Computed values

orthorhombic chromium molybdate (Pbcn, No. 60) | r2SCAN+U | B0: 42 GPa [observed: Cr2Mo3O12 (monoclinic P2_1/a (alpha), P21/c): bulk modulus 28.7 GPa (high-pressure synchrotron powder XRD)]
Zn₃HgSe₄ (Pmn2₁, No. 31) | r2SCAN meta-GGA | B0: 61 GPa